Calculated properties

Compound  Space group  Case  Functional  Remark  Result  observed
ZnSnPb₂S₄  Pm  at 2 GPa  DFT-HSE06  -  calculated energy gap 1.57 eV  -
antifluorite potassium hexachlorostannate(IV)  -  -  DFT-r2SCAN  -  calculated energy gap 2.90 eV  -
Mo₃W₂Ta₃  Imm2  biaxial ε_∥ = +1%, (010) plane  DFT-PBEsol  -  density of electronic states g(E) within roughly 0.2 eV on either side of the Fermi level 0.515 states/eV per atom; ΔE vs. the undeformed cell 4.016 meV/atom; mean in-plane normal stress in the tension-positive convention 3.985 GPa  -
Sn₅PbS₆  C2/m  -  TM  -  average volume per atom 24.2 Å^3/atom  -
Pt2Pd3  I4/mmm  -  DFT-HSE06  -  lowest optical phonon frequency at Γ (imaginary shown as negative) 66.38 1/cm  -
tetragonal CHN  I4mm  at 1 GPa  DFT (LDA)  -  calculated energy gap 5.76 eV  -
MgNi2Ga  Fm-3m  -  DFT (LDA)  -  average volume per atom 12.0 Å^3/atom  -
Zn₂MgCaSe₄  P1  -  vdW-DF3-opt1  doubtful: it includes the strain energy of another functional's geometry  energy relative to the Amm2 ordering -12.16 meV/atom  -
HgLi₂SiS₂Se₂  Fmm2  -  DFT-HSE06  -  average volume per atom 22.3 Å^3/atom  -
Pb₇SSe₄Te₂  R3̄m  under uniaxial strain of +0.8% in the [112̄0] direction  DFT-r2SCAN  doubtful  harmonic average of the effective mass of holes over crystal directions 0.140 m_e  -
ScTe₄  P4/mcc  -  DFT-r2SCAN  -  heat of formation -0.65 eV/atom  -
GaSF  P3m1  at 0.5 GPa  HSE06+D3  -  calculated energy gap 4.61 eV  -
Ga₂AlIn₂P₄As  Cm  under uniaxial strain of -1.2% in the [100] direction  DFT-r2SCAN  -  electron effective mass m* 0.13 m_e  -
NiIr  I4₁/amd  -  SevenNet-0 (machine-learned potential)  -  Voigt–Reuss–Hill shear modulus 52.11 GPa; modulus of elasticity (Hill average) 147.2 GPa; C11 315.8 GPa; C12 248.8 GPa; C13 268.6 GPa; C33 315.9 GPa  -
Na2ZnSiTe4  I-4  -  PET-OMat-S+D3(BJ) (machine-learned potential)  doubtful: the cell is unstable against strain in DFT  C11 50.13 GPa; C12 23.83 GPa; C13 18.01 GPa; C33 23.33 GPa; C44 13.84 GPa  -
gallium niobate  P1  P1 atomic arrangement with 59% mixed pairs  MACE-MPA-0 (machine-learned potential)  -  average volume per atom 13.3 Å^3/atom  GaNbO4 (C2): volume 12.59 Å³/atom (diffraction)
Mo₃C₂  Cmcm  -  DFT-r2SCAN  -  average volume per atom 11.3 Å^3/atom  -
ZnCuAs  P6₃mc  biaxial ε_∥ = -4.5%, (112̄0) plane  revTPSS  -  density of electronic states g(E) within roughly 0.2 eV on either side of the Fermi level 0.090 states/eV per atom  -
GaNiPtPd  P4/nmm  -  MACE-MPA-0 (machine-learned potential)  without LO-TO splitting  maximum zone-center phonon frequency (no LO-TO splitting) 210 1/cm  -
CrZr₂HfN₄  C2  -  DFT-PBEsol  -  mean Cr-site bond distance (CN = 6) 2.187 Å  -
GeSi3C3  R3m  -  DFT-r2SCAN  -  average volume per atom 12.2 Å^3/atom  -
Hf₃MgN₄  I4/mmm  -  DFT-r2SCAN  -  mass per unit volume 11.44 g/cm³; average nearest-neighbor distance ⟨d_NN⟩ 2.227 Å; unit-cell edge length a 4.464 Å; mean Hf-site bond distance (CN = 6) 2.239 Å  -
Pt₄CaSrSb₄  P4mm  -  DFT-r2SCAN  -  density of electronic states g(E) within roughly 0.2 eV on either side of the Fermi level 0.485 states/eV per atom  -
Ni₃CuNb₈  C2/m  -  DFT-r2SCAN  -  mass per unit volume 8.780 g/cm³; average nearest-neighbor distance ⟨d_NN⟩ 2.627 Å; unit-cell edge length a 8.395 Å; b-axis length 7.053 Å; lattice parameter c 6.620 Å; β angle of the conventional unit cell 108.5 degrees  -
Bi₂NdO₄Cl  P4/mmm  -  DFT-r2SCAN  -  largest on-site spin moment 2.676 Bohr magnetons  -
Hg₂Cd₂SSe₃  P3m1  -  PET-OMAD-S (machine-learned potential)  without LO-TO splitting  maximum zone-center phonon frequency (no LO-TO splitting) 251 1/cm  -
Al3B3N4As2  P3m1  -  DFT-r2SCAN  -  heat of formation -0.54 eV/atom  -
Zr3VO  Cmcm  no spin  N12  doubtful: it includes the strain energy of another functional's geometry  energy relative to the ferromagnetically initialized configuration 8.65 meV per V atom  -
NbCu7  Fm-3m  +0.8% biaxial strain in the (001) plane  DFT-PBEsol  -  mass per unit volume 8.949 g/cm³; average nearest-neighbor distance ⟨d_NN⟩ 2.595 Å; min. Cu–1NN distance 2.595 Å; first-shell Cu bond distance (max.) 2.620 Å; out-of-plane strain normal to (001) -1.137 %  -
NiLuC₂  P4/nmm  -  PET-OMat-S (machine-learned potential)  -  Voigt–Reuss–Hill shear modulus 83.78 GPa; modulus of elasticity (Hill average) 216.6 GPa; C11 259.6 GPa; C12 119.9 GPa; C13 114.9 GPa; C33 361.9 GPa  -
Pt₂YGe₂  P4/nmm  -  SOGGA11  -  calculated energy gap 0.00 eV  -
AgNb₄  I4/m  same cell size and shape as Mo₄Ag  DFT-PBEsol  -  B_0 260 GPa  -